Simulation summary

PbCd2STe2 [P3m1], Zn substituting for Cd (next to 4 Te), 1 in 8; hybrid DFT (HSE06); a-axis length: 4.634 Å; unit-cell edge length c: 11.33 Å; average distance from the dopant site to its 4 nearest neighbors: 2.703 Å; relative change in volume per atom: -1.483 %
delta-AlLiO2; DFT (r2SCAN); a-axis length: 3.862 Å; unit-cell edge length c: 8.284 Å [expt.: a = 3.887, c = 8.3 Å (powder, diffraction)]
Mg5Si3 [I4/mcm], Pb_Mg (5-fold site), 1/40 substitution; DFT (PBEsol); a-axis length: 6.757 Å; unit-cell edge length c: 13.53 Å; average distance from the dopant site to its 5 nearest neighbors: 2.999 Å; relative change in volume per atom: 0.860 %
NbOCl2Br [C2], Se substituting for Br, 1 in 6; r2SCAN+D3(BJ); a-axis length: 12.72 Å; unit-cell edge length b: 3.889 Å; unit-cell edge length c: 11.02 Å; average nearest-neighbor distance at the doped site: 2.462 Å; relative change in volume per atom: 0.159 %
Al6MoZr [P4/mmm]; DFT (r2SCAN); a-axis length: 3.857 Å; unit-cell edge length c: 8.609 Å
AlMo2Ti [F-43m], Ga_Al, 1/16 substitution; DFT (r2SCAN); a-axis length: 6.282 Å; average distance from the dopant site to its 8 nearest neighbors: 2.715 Å; relative change in volume per atom: -0.071 %
Pb8Se3Te5 [P2/m], Sb_Te (site 1 of 3), 1/10 substitution; DFT (r2SCAN); a-axis length: 9.003 Å; unit-cell edge length b: 6.403 Å; unit-cell edge length c: 10.12 Å; average distance from the dopant site to its 6 nearest neighbors: 3.166 Å; relative change in volume per atom: -0.527 %
VWRu6 [P-6m2]; DFT (r2SCAN); a-axis length: 5.446 Å; unit-cell edge length c: 4.288 Å
Al6NbTi [C2/m]; DFT (r2SCAN); a-axis length: 9.398 Å; unit-cell edge length b: 3.822 Å; unit-cell edge length c: 7.649 Å
Cd2HgZn3S6 [Pm]; DFT (r2SCAN); a-axis length: 6.898 Å; unit-cell edge length b: 3.968 Å; unit-cell edge length c: 9.834 Å; angle between the a and c axes of the conventional cell: 90.12 degrees
Mo4Se3Te5 [Pm], Sb substituting for Se (site 3 of 3), 1 in 6; r2SCAN+rVV10; a-axis length: 5.990 Å; unit-cell edge length b: 3.484 Å; unit-cell edge length c: 13.87 Å; average distance from the dopant site to its 3 nearest neighbors: 2.749 Å; relative change in volume per atom: 0.284 %
Ga3InPAs3 [P1]; DFT (r2SCAN); a-axis length: 4.037 Å; unit-cell edge length b: 7.013 Å; unit-cell edge length c: 7.022 Å
GaSrSi [P-6m2], Ge_Ga, 1/8 substitution; DFT (r2SCAN); a-axis length: 4.181 Å; unit-cell edge length c: 4.722 Å; average distance from the dopant site to its 3 nearest neighbors: 2.446 Å; relative change in volume per atom: -0.180 %
Pt2Se3 [C2/m]; r2SCAN+D3(BJ); a-axis length: 6.475 Å; unit-cell edge length b: 3.739 Å; unit-cell edge length c: 16.77 Å
PtSeTe [C2/m], Sb_Te, 1/12 substitution; DFT (PBEsol); a-axis length: 12.17 Å; unit-cell edge length b: 3.891 Å; unit-cell edge length c: 6.748 Å; average distance from the dopant site to its 3 nearest neighbors: 2.674 Å; relative change in volume per atom: -0.234 %
cubic V2ZrO7 [Pa-3]; DFT (r2SCAN); a-axis length: 8.927 Å [expt.: a = 8.76 Å]
NiPtBa6 [P-31c], Co_Pt, 1/4 substitution; DFT (r2SCAN); a-axis length: 7.771 Å; unit-cell edge length c: 14.82 Å; average distance from the dopant site to its 6 nearest neighbors: 3.054 Å; relative change in volume per atom: -1.248 %
MnAc2O2Se2 [P-1]; hybrid DFT (HSE06); a-axis length: 4.097 Å; unit-cell edge length b: 6.254 Å; unit-cell edge length c: 6.963 Å
Al2CO [P-4m2], Si_C, 1/8 substitution; DFT (r2SCAN); a-axis length: 3.354 Å; unit-cell edge length c: 4.122 Å; average distance from the dopant site to its 4 nearest neighbors: 2.260 Å; relative change in volume per atom: 4.542 %
SnSc2O2 [I4/mmm]; DFT (r2SCAN); a-axis length: 3.587 Å; unit-cell edge length c: 13.32 Å; density: 4.662 g/cc; average nearest-neighbour interatomic distance: 2.337 Å; mean nearest-neighbour (NN) distance of tin for a coordination number of 20: 3.603 Å
Bi2OS2 [Ibam], Pb substituting for Bi, 1 in 12; DFT (PBEsol); a-axis length: 6.870 Å; unit-cell edge length b: 10.91 Å; unit-cell edge length c: 5.658 Å; average distance from the dopant site to its 2 nearest neighbors: 2.469 Å; relative change in volume per atom: -0.126 %
SnSi4Ge5 [R3m], Ga_Si (site 1 of 4), 1/16 substitution; DFT (r2SCAN); a-axis length: 3.990 Å; unit-cell edge length c: 49.44 Å; average distance from the dopant site to its 4 nearest neighbors: 2.429 Å; relative change in volume per atom: 0.112 %
Bi4STe5 [P1]; r2SCAN+D3(BJ); a-axis length: 4.331 Å; unit-cell edge length b: 7.486 Å; unit-cell edge length c: 10.69 Å
WTaSe3Te [P3m1], Nb_Ta (next to 3 Se and 3 Te), 1/8 substitution; r2SCAN+rVV10; a-axis length: 3.433 Å; unit-cell edge length c: 26.62 Å; average distance from the dopant site to its 6 nearest neighbors: 2.682 Å; relative change in volume per atom: 0.204 %